B1 YbTe; RPBE; elastic modulus C$_{33}$ 82.4 GPa; elastic modulus C$_{44}$ 18.2 GPa; elastic modulus C$_{66}$ 18.2 GPa
cubic Sc2O3 (Ia-3), on the r2SCAN structure; an optimally tuned hybrid; theoretical smallest direct gap 6.45 eV [observed: band gap 6.0 eV (approximate)]
HfB$_{2}$O$_{5}$ (P2$_{1}$/c, #14); rev-vdW-DF2; lattice parameter a 4.393 Å; cell parameter along the b axis 6.928 Å; unit-cell edge length c 8.995 Å; lattice angle β 90.75 degrees [observed: a = 4.385, b = 6.906, c = 8.976 Å (X-ray diffraction, on the paper's own axes)]
inverse spinel Fe$_{2}$CoO$_{4}$ (Imma, #74); PBE+D3 (remark: D3 may have made this false); G$_{iso}$ 57.2 GPa; isotropic Young's modulus 155 GPa; isotropic Poisson's ratio 0.354 [observed: Fe2CoO4 (Fd-3m): Poisson's ratio 0.307 (polycrystal, 95% dense, ultrasonic longitudinal and transverse speeds)]